Computed values

Au<sub>2</sub>HgScSi<sub>2</sub> [P-6m2], +4.5% biaxial strain in the (0001) plane by r2SCAN meta-GGA => length of lattice vector a 4.418 Å, c lattice constant 6.860 Å, mass per unit volume 9.963 g/cc, mean nearest-neighbour (NN) spacing 2.690 Å, shortest Si nearest-neighbour distance 2.519 Å, longest Si–X distance (X = first-shell neighbor) 2.845 Å
CaO<sub>2</sub> [C2/c], +3% uniaxial strain along [010] by r2SCAN meta-GGA => length of lattice vector a 7.036 Å, b 3.664 Å, c lattice constant 6.628 Å, mass per unit volume 3.201 g/cc, mean nearest-neighbour (NN) spacing 1.790 Å, shortest O nearest-neighbour distance 1.490 Å; vs expt.: unstrained CaO2 (I4/mmm): density = 3.23 g/cm³
IrPtCuAl [F-43m] by r2SCAN meta-GGA => length of lattice vector a 5.985 Å, mass per unit volume 14.80 g/cc, mean nearest-neighbour (NN) spacing 2.592 Å
As<sub>4</sub>MgNa<sub>2</sub>Rb<sub>2</sub>Zn<sub>3</sub> [Fmm2], at 1.5 GPa by HSE06 hybrid DFT => length of lattice vector a 8.470 Å, b 8.526 Å, c lattice constant 16.05 Å, mass per unit volume 4.224 g/cc, mean nearest-neighbour (NN) spacing 2.785 Å, shortest Na nearest-neighbour distance 3.039 Å
Al<sub>2</sub>GaInN<sub>4</sub> [Amm2], -1% biaxial strain in the (001) plane by r2SCAN meta-GGA => length of lattice vector a 3.188 Å, b 6.393 Å, c lattice constant 9.240 Å, mass per unit volume 5.194 g/cc, mean nearest-neighbour (NN) spacing 1.923 Å, shortest In nearest-neighbour distance 2.088 Å
ferroelectric orthorhombic HfO<sub>2</sub>, -2% biaxial strain in the (001) plane by r2SCAN meta-GGA => length of lattice vector a 5.142 Å, b 4.930 Å, c lattice constant 5.125 Å, mass per unit volume 10.76 g/cc, mean nearest-neighbour (NN) spacing 2.044 Å, shortest Hf nearest-neighbour distance 2.013 Å; vs expt.: unstrained HfO2 (phase not stated): density = 10.108 g/cm³ (X-ray diffraction)
As<sub>4</sub>GaIn<sub>4</sub>Sb [R3m] by r2SCAN meta-GGA => length of lattice vector a 4.322 Å, c lattice constant 53.14 Å, mass per unit volume 5.508 g/cc, mean nearest-neighbour (NN) spacing 2.610 Å
MnP-type PW [Pnma] by r2SCAN meta-GGA => length of lattice vector a 5.737 Å, b 3.267 Å, c lattice constant 6.207 Å, mass per unit volume 12.26 g/cc, mean nearest-neighbour (NN) spacing 2.461 Å, shortest interatomic distance involving W 2.461 Å; vs expt.: a = 5.722, b = 3.243, c = 6.211 Å (MnP-type orthorhombic, 300 K, Pnma setting, powder X-ray diffraction, on the paper's own axes), density = 12.06 g/cm³ (MnP type, direct density measurement)
At<sub>2</sub>Cd [R-3m], at 1 GPa by HSE06+D3 => length of lattice vector a 4.320 Å, c lattice constant 20.83 Å, mass per unit volume 7.879 g/cc, mean nearest-neighbour (NN) spacing 3.063 Å, shortest Cd nearest-neighbour distance 3.063 Å, longest Cd–X distance (X = first-shell neighbor) 3.063 Å
GeSbTe3 [R-3] by rVV10 => length of lattice vector a 7.436 Å, c lattice constant 21.11 Å, mass per unit volume 5.690 g/cc, mean nearest-neighbour (NN) spacing 2.721 Å
CuH<sub>2</sub>K [C2/m] by DFT (PBEsol) => length of lattice vector a 11.05 Å, b 4.617 Å, c lattice constant 5.607 Å, mass per unit volume 2.811 g/cc, mean nearest-neighbour (NN) spacing 1.980 Å, β angle of the conventional unit cell 120.2 degrees
GaIn<sub>2</sub>N<sub>6</sub>Sc<sub>3</sub> [P3m1] by r2SCAN meta-GGA => length of lattice vector a 3.493 Å, c lattice constant 16.19 Å, mass per unit volume 5.031 g/cc, mean nearest-neighbour (NN) spacing 2.073 Å
PtSeTe [P-3m1], -2.25% uniaxial strain along [1-100] by r2SCAN+D3(BJ) => length of lattice vector a 3.844 Å, c lattice constant 10.37 Å, mass per unit volume 9.909 g/cc, mean nearest-neighbour (NN) spacing 2.594 Å, shortest Te nearest-neighbour distance 2.652 Å, longest Te–X distance (X = first-shell neighbor) 2.665 Å
FeGaMnNi [F-43m], at 2.5 GPa by r2SCAN meta-GGA => length of lattice vector a 5.693 Å, mass per unit volume 8.613 g/cc, mean nearest-neighbour (NN) spacing 2.465 Å, shortest Mn nearest-neighbour distance 2.465 Å, longest Mn–X distance (X = first-shell neighbor) 2.465 Å, ΔV/V -1.328 %; vs expt.: FeGaMnNi (F-43m) at ambient pressure: a = 5.799 Å (powder X-ray diffraction)
Al<sub>3</sub>As<sub>5</sub>In<sub>2</sub> [I-4m2] by r2SCAN meta-GGA => length of lattice vector a 4.131 Å, c lattice constant 29.25 Å, mass per unit volume 4.560 g/cc, mean nearest-neighbour (NN) spacing 2.502 Å
Si<sub>2</sub>Sn [I4<sub>1</sub>/amd], -0.75% biaxial strain in the (001) plane by r2SCAN meta-GGA => length of lattice vector a 4.070 Å, c lattice constant 17.65 Å, mass per unit volume 3.973 g/cc, mean nearest-neighbour (NN) spacing 2.457 Å, shortest Si nearest-neighbour distance 2.400 Å, longest Si–X distance (X = first-shell neighbor) 2.570 Å
Ga<sub>3</sub>LaRh [Fmm2] by DFT (PBEsol) => length of lattice vector a 6.075 Å, b 6.061 Å, c lattice constant 10.47 Å, mass per unit volume 7.766 g/cc, mean nearest-neighbour (NN) spacing 2.596 Å, average distance d<sub>avg</sub> from Rh to the 5 nearest atoms 2.463 Å
AsHSrZn [P3m1] by r2SCAN meta-GGA => length of lattice vector a 4.212 Å, c lattice constant 4.841 Å, mass per unit volume 5.111 g/cc, mean nearest-neighbour (NN) spacing 2.098 Å
GaO<sub>4</sub>ScZn [R3m], +0.75% biaxial strain in the (0001) plane by r2SCAN meta-GGA => length of lattice vector a 3.296 Å, c lattice constant 25.34 Å, mass per unit volume 5.100 g/cc, mean nearest-neighbour (NN) spacing 1.967 Å, shortest Zn nearest-neighbour distance 1.956 Å, longest Zn–X distance (X = first-shell neighbor) 1.994 Å
Cu<sub>3</sub>Ir<sub>2</sub>Pt [P-6m2], +1.5% biaxial strain in the (0001) plane by r2SCAN meta-GGA => length of lattice vector a 2.714 Å, c lattice constant 12.76 Å, mass per unit volume 15.71 g/cc, mean nearest-neighbour (NN) spacing 2.634 Å, shortest Pt nearest-neighbour distance 2.667 Å, longest Pt–X distance (X = first-shell neighbor) 2.714 Å
AlGaMn [P4<sub>2</sub>/mmc] by DFT (PBEsol) => length of lattice vector a 4.202 Å, c lattice constant 5.234 Å, mass per unit volume 5.449 g/cc, mean nearest-neighbour (NN) spacing 2.475 Å
Ag<sub>5</sub>BrI<sub>4</sub> [I4/mmm], -1% biaxial strain in the (110) plane by r2SCAN meta-GGA => length of lattice vector a 4.303 Å, c lattice constant 29.87 Å, mass per unit volume 6.770 g/cc, mean nearest-neighbour (NN) spacing 2.931 Å, shortest Br nearest-neighbour distance 2.862 Å, longest Br–X distance (X = first-shell neighbor) 3.074 Å
AlB<sub>3</sub>GaN<sub>5</sub> [R3m], +0.75% biaxial strain in the (0001) plane by r2SCAN meta-GGA => length of lattice vector a 2.828 Å, c lattice constant 34.46 Å, mass per unit volume 4.158 g/cc, mean nearest-neighbour (NN) spacing 1.624 Å, shortest Al nearest-neighbour distance 1.792 Å, longest Al–X distance (X = first-shell neighbor) 1.875 Å
AcBiRb<sub>2</sub>S<sub>4</sub> [P2/m], at 6 GPa by r2SCAN meta-GGA => length of lattice vector a 7.200 Å, b 4.167 Å, c lattice constant 7.732 Å, mass per unit volume 5.537 g/cc, mean nearest-neighbour (NN) spacing 2.924 Å, shortest Rb nearest-neighbour distance 3.150 Å